mBJ predicts that MgCdSn2O6 (Cm) has a computed largest energy gap near the Fermi level of 2.834 eV and a computed HOMO-LUMO energy gap ΔEHL of 2.834 eV.
PBE predicts that CHfN2Ti2 (010) (Immm) (8.9 Å thick layer) has a ⟨dNN⟩ of 2.118 Å, a separation of the film's two opposite outermost atomic planes of 6.697 Å and a minimum atomic pair distance r_min of 2.019 Å.
SevenNet-0 (machine-learned potential) gives ScGaO3 (R3c) a ΔHf of -2.7 eV/atom.
PBE+D3(BJ) predicts that WSSe (Cm) (remark: doubtful) has an effective mass of electrons of 0.49 m0.
r2SCAN+D3(BJ) gives a Si-on-Ga substitution (SiGa) in Al2GaN3 (P6_3mc) (25% Si doping) a computed HOMO-LUMO energy gap ΔEHL of 0.000 eV.
PBEsol predicts that a neutral O monovacancy (VO) (next to 2 Nb) in CsNbO6W (Imma) (36-atom host supercell) (remark: doubtful) has a net magnetic moment of the simulation cell (spin only) of 1.996 Bohr magnetons.
mBJ predicts that a S-on-N substitution (SN) (site 1 of 2) in β-N4Si3 (P6_3/m) (on 1 of 24 sublattice sites) has a computed largest energy gap near the Fermi level of 3.310 eV and a computed HOMO-LUMO energy gap ΔEHL of 1.245 eV. When undoped N4Si3 (amorphous) is measured, the band gap is 5.0 eV (298 K).
HSE06@PBE predicts that AlBN2 (010) (Cm) (5.3 Å thick layer) has an electron affinity χ of 2.8 eV.
PBEsol gives the (11-20) surface of Li2CdSnGe2 (R3m) (6.7 Å film) a work function of 4.2 eV.
PET-OMat-S (machine-learned potential) predicts that neutral Hf on the Zr site (HfZr) in HfO4Zr (P-4m2) (24 atoms per supercell, pure elements as reference) has a formation energy of -0.3 eV.
PBE predicts that the (100) surface of PdPt (P4/nmm) (5.5 Å film) has an electronic DOS in a window of about ±0.2 eV centered on the Fermi energy of 1.974 states/eV per atom.
WC gives full-Heusler AlCo2Cr (110) (6.0 Å thick layer) (remark: doubtful) an electronic DOS in a window of about ±0.2 eV centered on the Fermi energy of 1.071 states/eV per atom, a spin polarisation in the vicinity of the Fermi level of 30.17 % and a largest local magnetic moment (spin contribution) of 2.301 Bohr magnetons.
PBE gives Al3As3B2P2 (11-20) (R3m) (7.5 Å thick layer) an ionization energy of 5.2 eV.
r2SCAN+D4 predicts that In4MgO8Zn (F-43m) has a maximum phonon frequency at Γ (simulation cell) of 602.1 cm-1 and an E_mix (ref. MgIn2O4 and ZnIn2O4, both Fd-3m) of -0.878 meV per atom.
LDA predicts that zircon-type O4VY has a volume per atom of 13 Å³ per atom. When O4VY (I41/amd) is measured, the volume is 13.28 Å³/atom (diffraction).
PBEsol gives B2Co2NiPt (Fmm2) a net magnetization of 0.2 μ_B/atom.
MS2 gives Pb3Se2SnTe2 (I4/mmm) (remark: doubtful: it includes the strain energy of another functional's geometry) a ΔHf of -0.4 eV/atom.
PBE predicts that CdSe2Zn (11-20) (P3m1) (8.2 Å thick layer) (remark: doubtful: it includes the strain energy of another functional's geometry) has a surface energy γ of 0.3 J/m^2.
LDA gives a neutral Sb monovacancy (VSb) (site 2 of 2) in Ga2GeSb2Te7 (P3m1) (36-atom host supercell) (remark: doubtful: the average over energy may be far from the value at the Fermi level itself, and can even change the other way) an electronic DOS in a window of about ±0.4 eV centered on the Fermi energy of 0.339 states/eV per atom.
PBE predicts that the (11-20) surface of ZnSiN2 (P3m1) (10.7 Å film) has an electron affinity χ of 4.1 eV.
PBEsol gives a film with its surfaces parallel to the (11-20) planes of Cd2Sb2Sr (t ≈ 9 Å, outermost Sb atoms replaced with As) an electron affinity χ of 3.3 eV.
PBE+D3 gives CdGeI6 (P312) (remark: doubtful) an electronic DOS in a window of about ±0.2 eV centered on the Fermi energy of 0.446 states/eV per atom.
r2SCAN predicts that TaNb5N6 (R32) has a ΔHf of -1.4 eV/atom.
r2SCAN+D4 gives AgBi2LiO6 (R3) an electronic DOS in a window of about ±0.4 eV centered on the Fermi energy of 0.410 states/eV per atom.
MACE-MPA-0+D3(BJ) (machine-learned potential) gives an isolated sheet of Te5Zr (Cmcm) (2L) a cleavage energy of 0.4 J/m^2.
PBE predicts that orthorhombic MnP (Pnma) has an electronic DOS in a window of about ±0.2 eV centered on the Fermi energy of 0.529 states/eV per atom, a spin polarisation in the vicinity of the Fermi level of -48.76 % and a largest local magnetic moment (spin contribution) of 1.481 Bohr magnetons. When it is measured, the ordered moment is 1.29 μB (for Mn).
r2SCAN+rVV10 gives CoHfSi (110) (F-43m) (10.2 Å thick layer) a work function of 4.0 eV.
PBEsol+D3(BJ) gives an isolated sheet of S3SeSn2 (Cm) (2L) (remark: doubtful) an electron affinity χ of 5.2 eV.
PBE predicts that O5Ta2 (010) (Pmmn) (13.1 Å thick layer) has an electron affinity χ of 4.6 eV. As measured, O5Ta2 (phase not stated) has an electron affinity of 3.3 eV.
HSE03 gives a neutral S monovacancy (VS) in a sheet of GeS (32-atom host supercell) an ionization energy of 5.0 eV.
PBE predicts that Al6HfZr (Cmcm) has a ΔHf of -0.4 eV/atom.
PBEsol predicts that the (11-20) surface of AuGaSeTe (R3m) (6.4 Å film) has an electron affinity χ of 4.6 eV.